First-principles data

PBEsol gives barium chloride (Pnma, orthorhombic) (ε$_{biax}$ = -0.75% in the (100) plane) a conduction-band effective mass of 0.69 m_e.
PBE gives lithium peroxide (P4$_2$/mmc, tetragonal) (remark: doubtful) a mean magnitude of the group velocity on the Fermi surface of 2.883 10⁵ m/s.
CHGNet 0.3.0 (machine-learned potential) predicts that indium disilicate (C2/m, monoclinic) has a V/N of 12.4 Å³ per atom. In the lab, it shows a volume of 11.89 Å³/atom (300 K, diffraction).
r2SCAN+rVV10 gives As$_2$P$_5$I$_3$ (Cm, monoclinic) (remark: doubtful) a DOS within ~0.2 eV of E$_F$ of 0.261 states/eV per atom.
PBEsol predicts that rock-salt hafnium nitride (Fm-3m, cubic) has a ρ of 13.97 g/cm3, a lattice parameter a of 4.507 angstrom and an average Hf-site bond length (6 nearest neighbors) of 2.253 angstrom. Experimentally, it has a density of 13.84 g/cm³ (fcc, theoretical density) and a = 4.518 Å (fcc).
PBEsol gives PbAl2O4 (Cc) (on the lattice of PbGa2O4) (remark: doubtful) a reciprocal of the direction-averaged inverse hole effective mass of 2.502 m_e.
MACE-MPA-0 (machine-learned potential) predicts that ordered Hf$_{0.5}$Zr$_{0.5}$O$_2$ (I-42m, tetragonal) has a V/N of 11.5 Å³ per atom.
PET-OMat-S (machine-learned potential) predicts that In$_2$Al$_2$AsSb$_3$ (Imm2, orthorhombic) (under 2 GPa pressure) has a V/N of 24.6 Å³ per atom.